Computed values

| crystal | space group | theory | V/N [A^3/atom] | measured |
|---|---|---|---|---|
| CdHgZn2Se4 | Pm | PET-MAD-S 1.6 (machine-learned potential) | 26 | - |
| trigonal WAlLaO6 | No. 149 | DFT-PBEsol | 13 | - |
| monoclinic TiZr2SiO8 | No. 6 | DFT-PBEsol | 12 | - |
| trigonal Ca2SrO3 | No. 164 | DFT (LDA) | 14 | - |
| monoclinic Ti3ZrCd8O16 | No. 3 | DFT-r2SCAN | 13 | - |
| tetragonal Sn5GaMg4 | No. 123 | PET-OMat-S (machine-learned potential) | 24 | - |
| BaEu3H4Cl4 | I4mm | PET-OMat-S (machine-learned potential) | 20 | - |
| monoclinic Ga12Te5SeS4 | No. 10 | DFT-PBEsol | 21 | - |
| monoclinic Zn2PbCs2S4 | No. 12 | DFT-PBEsol | 27 | - |
| BaSnS3 | C2/m | DFT-r2SCAN | 29 | - |
| orthorhombic Ga3FeMg2 | No. 63 | PET-OMat-S (machine-learned potential) | 16 | - |
| monoclinic Pd8MnV2 | No. 12 | SevenNet-l3i5 (machine-learned potential) | 15 | - |
| SmLu3S8 | P1 | SevenNet-0 (machine-learned potential) | 20 | - |
| Pd2NiIn3 | P4/mmm | DFT-HSE06 | 17 | - |
| hexagonal Ga3RhIr2Mg3 | No. 189 | PET-OMAD-S (machine-learned potential) | 15 | - |
| monoclinic SnKFBr2 | No. 11 | PET-MAD-S 1.6+D3(BJ) (machine-learned potential) | 27 | - |
| Ag6Ga4Al2Se9S3 | P1 | DFT-PBEsol | 23 | - |
| tetragonal GaZr4C | No. 124 | DFT-r2SCAN | 18 | - |
| tetragonal RuHfPb2O6 | No. 87 | DFT-r2SCAN | 13 | - |
| orthorhombic FeMoTi6 | No. 69 | DFT-r2SCAN | 16 | - |
| MoIr3 | P63/mmc | DFT-r2SCAN | 14 | volume = 14.29 Å³/atom (diffraction) |
| tetragonal CuPtMg4 | No. 97 | DFT-r2SCAN | 18 | - |
| hexagonal Al6Sc2Y | No. 191 | DFT-r2SCAN | 19 | - |
| tetragonal AuCrHfSi2 | No. 119 | PET-OMat-S (machine-learned potential) | 16 | - |